Formula; Space group; Theory; Remark; Highest phonon wavenumber at q = 0 (without LO–TO splitting) [1/cm]; measured
monoclinic GaAg2S3; Cc; DFT-r2SCAN; without LO-TO splitting; 347; -
monoclinic V2HfSr3O9; C2; r²SCAN+U; without LO-TO splitting; 853; -
GeSiO4; I-4; DFT-r2SCAN; without LO-TO splitting; 1030; -
orthorhombic CaSrSi; Pnma; DFT-r2SCAN; without LO-TO splitting; 246; -
trigonal Pt2CoO6; P-31m; r²SCAN+U; without LO-TO splitting; 631; -
Al2Se3; P3m1; r²SCAN+rVV10; without LO-TO splitting; 452; -
beta-zinc molybdate; -; DFT-r2SCAN; without LO-TO splitting; 878; highest zone-centre phonon 878 cm⁻¹ (powder, FT-Raman)
hexagonal HfMn2Ba3O9; P6_3/mmc; r²SCAN+U; without LO-TO splitting; 788; -